Calculated properties

Ru₆WNbSi₄ (I4/mmm, #139) (-1% uniaxial deformation along [001]) was studied in HISS, where its volume equals 13 Å³ per atom.
Within DFT-PBEsol, RhKSe₂ (P-3m1, #164) is found to have a volume of 23 Å³ per atom.
Within DFT-PBEsol, Ca₃AlGa₂Si₂NbO₁₄ (C2, #5) (+0.5% uniaxial deformation along [100]) is found to have a volume of 12 Å³ per atom.
As measured, unstrained AgAlSe2 (I-42d) has a volume of 23.83 Å³/atom (diffraction). silver aluminum diselenide (AgAlSe₂) (P3m1, #156) (+0.5% uniaxial deformation along [1-100]) was studied in DFT-HSE06, where its volume equals 21 Å³ per atom.
Within MACE-MPA-0 (machine-learned potential), AuCs₄HCl₂ (P2/m, #10) is found to have a volume of 43 Å³ per atom.
Within DFT-r2SCAN, MgSiAsP (I2₁2₁2₁, #24) is found to have a volume of 22 Å³ per atom.
HfPtPd2 (P4/mmm) was studied in SCAN, where its volume equals 15 Å³ per atom.
Cu₂TlCsBr₃Cl (P1, #1) (ε_biax = +2.4% in the (001) plane) was studied in DFT-r2SCAN, where its volume equals 35 Å³ per atom.